InGaAl2N4 (P3m1), neutral Al-on-Ga antisite (site 1 of 2), 48-atom cell | HSE06 | calculated largest energy gap near the Fermi level 2.233 eV | calculated E_LUMO − E_HOMO 2.233 eV
monoclinic BaSbGaS4 (No. 11), point defect Ge(Ga), sublattice concentration 1/4 | HSE06 | calculated largest energy gap near the Fermi level 2.116 eV | calculated E_LUMO − E_HOMO 0.000 eV
orthorhombic Al4PAs2Sb (No. 38), point defect Te(As), sublattice concentration 1/12 | HSE06 | calculated largest energy gap near the Fermi level 1.363 eV | calculated E_LUMO − E_HOMO 0.000 eV
MgHg2STe2 (Cm), neutral Hg vacancy (next to 2 S and 2 Te), 36-atom cell | DD-RSH-CAM | calculated largest energy gap near the Fermi level 1.324 eV | calculated E_LUMO − E_HOMO 1.324 eV
TlMnAlF6 (P312) | HISS | calculated largest energy gap near the Fermi level 6.223 eV | calculated E_LUMO − E_HOMO 6.223 eV | largest on-site spin moment 4.493 Bohr magnetons
monoclinic GaScY2N4 (No. 12), point defect Y(Sc)^{×}, supercell size: 32 atoms | r2SCAN+SOC | calculated largest energy gap near the Fermi level 0.987 eV | calculated E_LUMO − E_HOMO 0.987 eV
K2NiF4-type dicalcium silicate, point defect Co(Si), sublattice concentration 1/5 | r2SCAN | calculated largest energy gap near the Fermi level 2.247 eV | calculated E_LUMO − E_HOMO 0.446 eV
Ca4Al6O13 (I-43m) | LDA | calculated largest energy gap near the Fermi level 3.830 eV | calculated E_LUMO − E_HOMO 3.830 eV
orthorhombic ZnCd2MgTe4 (No. 25) | HSE06 | calculated largest energy gap near the Fermi level 2.077 eV | calculated E_LUMO − E_HOMO 2.077 eV
triclinic vanadium oxydifluoride (No. 1), point defect Fe(V) (site 4 of 4), sublattice concentration 1/12 | HISS | calculated largest energy gap near the Fermi level 2.408 eV | calculated E_LUMO − E_HOMO 2.408 eV | total magnetic moment per cell 15 Bohr magnetons | largest on-site spin moment 4.279 Bohr magnetons
bismuth selenobromide, atomically thin sheet | HSE06 | calculated largest energy gap near the Fermi level 2.230 eV | calculated E_LUMO − E_HOMO 2.230 eV
scheelite-type YVO4 (I41/a) | B3LYP | calculated largest energy gap near the Fermi level 4.648 eV | calculated E_LUMO − E_HOMO 4.648 eV; vs experiment: YVO4 (zircon, I41/amd): band gap 3.8 eV (single crystal, optical absorption and reflectance)
rhombohedral barium nitride hydride (No. 160) | r2SCAN-L | calculated largest energy gap near the Fermi level 1.558 eV | calculated E_LUMO − E_HOMO 1.558 eV
rhombohedral Na2KSbCl6 (No. 146), point defect Cl(i)^{×}, supercell size: 30 atoms | r2SCAN (remark: doubtful: the moment doesn't fit the electron count, so bands are partly filled on this k-mesh) | calculated largest energy gap near the Fermi level 3.015 eV | calculated E_LUMO − E_HOMO 0.000 eV
triclinic BiN9 (No. 2), point defect C(N) (site 1 of 9), sublattice concentration 1/36 | DD-RSH-CAM (remark: doubtful) | calculated largest energy gap near the Fermi level 2.694 eV
Ba2CdS3 (Pnma) | DSH+SOC | calculated largest energy gap near the Fermi level 3.777 eV | calculated E_LUMO − E_HOMO 3.777 eV
cubic BAs (F-43m), Ga substituting for B, 1 in 16 | HSE06 | calculated largest energy gap near the Fermi level 1.781 eV | calculated E_LUMO − E_HOMO 1.781 eV; vs experiment: undoped BAs (zincblende, F-43m): band gap 1.82 eV
trigonal GeSi11 (No. 157), point defect Li(i)^{×}, supercell size: 36 atoms | PBEsol | calculated largest energy gap near the Fermi level 0.264 eV | calculated E_LUMO − E_HOMO 0.000 eV
orthorhombic GaCo2AgF8 (No. 65), point defect V(Co)^{×}, supercell size: 24 atoms | r2SCAN (remark: not the ground state) | calculated largest energy gap near the Fermi level 0.758 eV | calculated E_LUMO − E_HOMO 0.000 eV
monoclinic gadolinium disulfide (No. 14), point defect Bi(S) (next to 5 Gd), sublattice concentration 1/16 | r2SCAN (remark: doubtful: the run may have ended in a false, metastable or unconverged electronic or spin state) | calculated largest energy gap near the Fermi level 0.307 eV | calculated E_LUMO − E_HOMO 0.307 eV
Cu2ZnSnS4 (I-4) | HISS | calculated largest energy gap near the Fermi level 1.812 eV | calculated E_LUMO − E_HOMO 1.812 eV
rhombohedral La2MgGeO6 (No. 148), point defect Te(Mg), sublattice concentration 1/4 | HSE06 | calculated largest energy gap near the Fermi level 2.875 eV | calculated E_LUMO − E_HOMO 2.875 eV
InGa6P3As4 (R3m), neutral P-on-Ga antisite (site 4 of 6), 42-atom cell | r2SCAN | calculated largest energy gap near the Fermi level 0.248 eV | calculated E_LUMO − E_HOMO 0.150 eV
monoclinic Zn3Cd4MgS8 (No. 6) | HSE06 | calculated largest energy gap near the Fermi level 2.498 eV | calculated E_LUMO − E_HOMO 2.498 eV
orthorhombic Ga3InPSb3 (No. 38), point defect Sn(Sb) (next to 3 Ga and 1 In), sublattice concentration 1/12 | HSE06 | calculated largest energy gap near the Fermi level 0.257 eV | calculated E_LUMO − E_HOMO 0.000 eV
triclinic Bi2Cd9Mg6Se13 (No. 1), closely spaced dopants | r2SCAN | calculated largest energy gap near the Fermi level 0.863 eV | calculated E_LUMO − E_HOMO 0.863 eV
tetragonal Cd3MgTe4 (No. 121), point defect In(Cd) (site 1 of 2), sublattice concentration 1/12 | PBEsol | calculated largest energy gap near the Fermi level 0.815 eV | calculated E_LUMO − E_HOMO 0.000 eV
chalcopyrite cadmium silicon arsenide | HSE06 | calculated largest energy gap near the Fermi level 1.433 eV | calculated E_LUMO − E_HOMO 1.433 eV; vs experiment: band gap 1.52 eV (chalcopyrite, 300 K, direct, undoped)
orthorhombic VCuK2S4 (No. 70), point defect P(S), sublattice concentration 1/16 | PBEsol (remark: doubtful) | calculated largest energy gap near the Fermi level 0.764 eV
trigonal Nb2SrBa3O9 (No. 164), point defect Re(Nb), 16.7% Re doping | HSE06 | calculated largest energy gap near the Fermi level 2.046 eV | calculated E_LUMO − E_HOMO 1.425 eV | total magnetic moment per cell 2 Bohr magnetons | largest on-site spin moment 1.580 Bohr magnetons
monoclinic Bi2Sb2SeTe5 (No. 12) | B1WC | calculated largest energy gap near the Fermi level 0.721 eV | calculated E_LUMO − E_HOMO 0.721 eV
Cs5HF4 (I4/m), neutral H interstitial, 30-atom cell | HSE06 | calculated largest energy gap near the Fermi level 2.660 eV | calculated E_LUMO − E_HOMO 1.507 eV | total magnetic moment per cell 1 Bohr magnetons | largest on-site spin moment 0.035 Bohr magnetons